Computed values

When Ge2SeS (alloy, Pnma) is measured, the smallest direct gap is 1.38 eV (polarised absorption and photoreflectance).
Task: estimate the HSE result for Ge2SeS (P21/m).
Answer: calculated smallest direct band-gap energy E_g,dir 1.58 eV

Task: estimate the HSE06 with PBEsol spin-orbit shift and charged-cell correction result for Al-doped 4H-SiC (N_Al = 10^19.2 cm⁻³, T_growth = 1600 °C, anion share = 1).
Answer: acceptor ionisation energy 0.213 eV

Task: estimate the DFT code (rVV10) result for Cd-MOF-74 with Ni substituted at 3 of the six metal sites and F on the linker rings.
Answer: E_b(PH3) 95.8 kJ mol⁻¹, ρ 1.44 g/cm³ and largest free sphere diameter 10 Å

Task: estimate the PET-MAD corrected by r2SCAN, by classical dynamics result for cubic NaLaFeH6 (No. 216) (remark: an upper limit).
Answer: log₁₀ of the hydrogen self-diffusion coefficient (or its upper limit) from molecular dynamics with a DFT-corrected interatomic potential at 600 K with 2% of H sites vacant -8.10 cm²/s and log₁₀ of the 600 K H ionic conductivity σ (H vacancy fraction 2%, may be an upper limit) -2.81 log₁₀ of S/cm

Q: What does r2SCAN+rVV10 give for monoclinic Ca2BeF6 (No. 15)?
A: The formation energy from the elements is -4.04 eV atom⁻¹.

Q: What does r²SCAN give for orthorhombic CsNiGe (103) (No. 62) (spin-restricted)?
A: The surface energy per unit area is 0.33 J/m².

Q: What does r2SCAN+rVV10 give for the (01-12) surface of Sc4O4SeS (P-3m1)?
A: The ionization potential (semilocal DFT) is 4.92 eV and the depth of the conduction band minimum below the vacuum level in semilocal DFT is 3.50 eV.

Q: What does GGA-PBE give for orthorhombic NbPt2 (001) (No. 71)?
A: The surface energy per unit area is 2.16 J/m².

Q: What does r²SCAN give for HfO2: monoclinic HfO2 with 1 C, 1 N and 1 H added, and 1 O removed, structure 5a6667?
A: The E_rel (start = 0) is -1.23 eV.

Q: What does HSE give for CdRh2S4 (Fd-3m)?
A: The calculated electronic band gap is 1.95 eV.

Task: estimate the r2SCAN+rVV10 result for orthorhombic Zn4SiPo6 (No. 21).
Answer: calculated electronic band gap 0.48 eV

Q: What does r2SCAN, with faces that PET-OMat relaxed and DFT didn't give for tetragonal CaLaS2F (No. 129)?
A: The formation energy of a 5 nm nanoparticle (slabs relaxed with an MLIP only) is -2.937 eV atom⁻¹.

Q: What does r2SCAN+rVV10 give for the (0001) surface of CsC2 (P63/mmc) (another cut)?
A: The surface energy per unit area is 0.18 J/m².

Task: estimate the a learned potential, on a structure that the potential relaxed and DFT didn't result for hexagonal Ni2GeTe2 (No. 186).
Answer: MLIP-relaxed volume (no DFT relaxation) 18.96 Å³/atom, energy of formation ΔE_f from a machine-learned interatomic potential at the geometry optimized with that potential rather than DFT -0.244 eV atom⁻¹ and machine-learned force field energy above the hull of competing phases (MLFF-optimised geometry, not optimised by DFT) 60 meV/atom

Q: What does HSE give for monoclinic Li5ReO6 (No. 12)?
A: The calculated smallest direct band-gap energy E_g,dir is 3.72 eV.

Q: What does PBEsol give for MoS2: monolayer MoS2 with 3 O added, structure 874278?
A: The E_rel (start = 0) is -5.33 eV.